{"formula": "hauerite (manganese disulfide)", "xc": "r2SCANh", "local spin moment on Mn [μB]": 4.39, "experimental value": "ordered moment 5 μB (pyrite, for Mn)"}
{"formula": "potassium lead chloride (KPb2Cl5)", "sg": "P21/c", "xc": "r2SCAN0", "remark": "it relaxed far from the starting structure", "calculated bandgap [eV]": 5.62, "experimental value": "band gap 4.79 eV (monoclinic)"}
{"formula": "colquiriite LiCAF", "xc": "PBE+D3", "lattice parameter a [Å]": 5.034, "lattice parameter c [Å]": 9.667, "experimental value": "a = 5.02, c = 9.67 Å (colquiriite)"}
{"formula": "Mg2Cu", "sg": "Fddd", "xc": "r2SCAN+rVV10", "energy of cohesion [eV atom⁻¹]": 2.67}
{"formula": "cubic SrF2", "sg": "Fm-3m", "case": "on the r2SCAN structure", "xc": "PBE0", "calculated bandgap [eV]": 9.79}
{"formula": "AlB2-type yttrium disilicide", "xc": "hybrid DFT (HSE06)", "enthalpy of formation [eV atom⁻¹]": -0.52}
{"formula": "Ba2V4Te3O18", "sg": "C2/c", "xc": "DFT (r2SCAN)", "lattice parameter a [Å]": 19.897, "b [Å]": 5.672, "lattice parameter c [Å]": 14.824, "∠(a, c) [degrees]": 99.09}
{"formula": "La2ZrS5", "sg": "Pnma", "xc": "revPBE", "lattice parameter a [Å]": 11.745, "b [Å]": 8.231, "lattice parameter c [Å]": 7.516, "experimental value": "a = 11.478, b = 8.201, c = 7.38 Å (100 K, diffraction, on the paper's own axes)"}
{"formula": "terbium manganite (TbMnO3)", "sg": "Pnma", "xc": "r2SCAN+D3, with HSE06's ε∞", "ε(0)": 16.9, "experimental value": "static permittivity 20.27 (single crystal, along c, 300 K, infrared reflectivity)"}
{"formula": "rhombohedral chromium tribromide", "xc": "DFT (r2SCAN)", "local spin moment on Cr [μB]": 2.86, "experimental value": "ordered moment 2.74 μB (for Cr, extrapolated to 0 K, by neutron diffraction, on a powder)"}
{"formula": "Pb2(VO)3(SeO3)5", "sg": "Pnma", "case": "on the r2SCAN+U structure", "xc": "LAK", "calculated smallest direct band-gap energy Eg,dir [eV]": 2.04}
{"formula": "fcc strontium", "xc": "AM05", "shear modulus (isotropic average) [GPa]": 6.91, "Young's modulus (isotropic average) [GPa]": 17.3, "isotropic Poisson's ratio": 0.253, "elastic constant C11 [GPa]": 14.7, "elastic constant C12 [GPa]": 10.2, "elastic constant C13 [GPa]": 10.2, "experimental value": "shear modulus 6.03 GPa, Young's modulus 15.7 GPa (fcc, 300 K, annealed), Poisson's ratio 0.28 (fcc, polycrystal), C11 17 GPa (from measured phonon spectra), C12 12.04 GPa (from measured phonon spectra)"}
{"formula": "forsterite (Mg2SiO4)", "sg": "Pnma", "xc": "revTPSS", "elastic constant C33 [GPa]": 316, "elastic constant C44 [GPa]": 78.7, "elastic constant C66 [GPa]": 66.6}
{"formula": "c-indium oxide", "xc": "vdW-DF3-opt2", "elastic constant C33 [GPa]": 230, "elastic constant C44 [GPa]": 58.6, "elastic constant C66 [GPa]": 58.6}
{"formula": "Tl2CeP2S7", "sg": "P21/c", "xc": "rev-vdW-DF2", "net magnetization [Bohr magnetons per atom]": 0.08}
{"formula": "perovskite KMgF3", "sg": "Pm-3m", "xc": "PBE+D3", "enthalpy of formation [eV atom⁻¹]": -3.35}
{"formula": "eitelite Na2Mg(CO3)2", "xc": "vdW-DF3-opt2", "elastic constant C33 [GPa]": 104, "elastic constant C44 [GPa]": 24.5, "elastic constant C66 [GPa]": 65.8}
{"formula": "L12 ZrRh3", "xc": "vdW-DF2", "longitudinal wave velocity vl [km/s]": 5.39, "transverse sound speed cT [km/s]": 2.97, "Debye temperature [K]": 383, "experimental value": "Debye temperature 436 K (calorimetric)"}
{"formula": "ytterbium phosphide (YbP)", "sg": "Fm-3m", "xc": "LAK", "enthalpy of formation [eV atom⁻¹]": -1.39}
{"formula": "scheelite strontium tungstate", "xc": "vdW-DF2", "average volume per atom [Å^3/atom]": 15.7}
{"formula": "cobalt phosphorus trisulfide (CoPS3)", "sg": "C2/m", "xc": "optB86b-vdW", "longitudinal wave velocity vl [km/s]": 4.30, "transverse sound speed cT [km/s]": 2.22, "Debye temperature [K]": 246}
{"formula": "copper(II) metaarsenite (CuAs2O4)", "sg": "P42/mbc", "xc": "SCAN", "lattice parameter a [Å]": 8.626, "lattice parameter c [Å]": 5.544, "experimental value": "a = 8.57 Å (trippkeite, X-ray powder diffraction)"}
{"formula": "YCu", "sg": "Pm-3m", "xc": "DFT-PBE", "lattice parameter a [Å]": 3.482, "experimental value": "a = 3.477 Å (300 K)"}
{"formula": "Tl3AsS4 fangite", "xc": "DFT-PBEsol", "calculated smallest direct band-gap energy Eg,dir [eV]": 1.27, "experimental value": "band gap 1.8 eV"}
{"formula": "Magnéli phase W10O29", "xc": "r2SCAN+rVV10", "average volume per atom [Å^3/atom]": 13.7, "experimental value": "volume 13.67 Å³/atom (diffraction)"}
{"formula": "potassium sulfide (K2S)", "sg": "Fm-3m", "xc": "B3LYP", "calculated smallest direct band-gap energy Eg,dir [eV]": 3.72}
{"formula": "cadmium orthosilicate (Cd2SiO4)", "sg": "Fddd", "xc": "vdW-DF3-opt2, Reuss's bound, as under hydrostatic pressure", "bulk modulus B0 [GPa]": 115, "experimental value": "bulk modulus 119.2 GPa (single crystal, 298 K, single-crystal X-ray diffraction in a diamond-anvil cell to 9.51 GPa)"}
{"formula": "rocksalt strontium telluride", "sg": "Fm-3m", "xc": "B3LYP", "calculated bandgap [eV]": 3.11, "experimental value": "smallest direct gap 3.6 eV (optical spectroscopy)"}
{"formula": "Li2EuGeS4", "sg": "I-42m", "case": "on the r2SCAN structure", "xc": "PBE0", "calculated bandgap [eV]": 2.86, "experimental value": "band gap 2.54 eV"}
{"formula": "strontium hexaboride (SrB6)", "sg": "Pm-3m", "case": "on the HSE06 structure", "xc": "QSGW with the vertex", "calculated bandgap [eV]": 0.85, "experimental value": "band gap 1.15 eV (cubic hexaboride, single crystal, ARPES)"}
{"formula": "titanium(III) oxychloride (TiOCl)", "sg": "Pmmn", "xc": "r2SCAN+rVV10", "energy of cohesion [eV atom⁻¹]": 5.70}
{"formula": "potassium tetrasilicate wadeite", "xc": "hybrid DFT (HSE06)", "average volume per atom [Å^3/atom]": 12.1, "experimental value": "volume 12.00 Å³/atom (diffraction)"}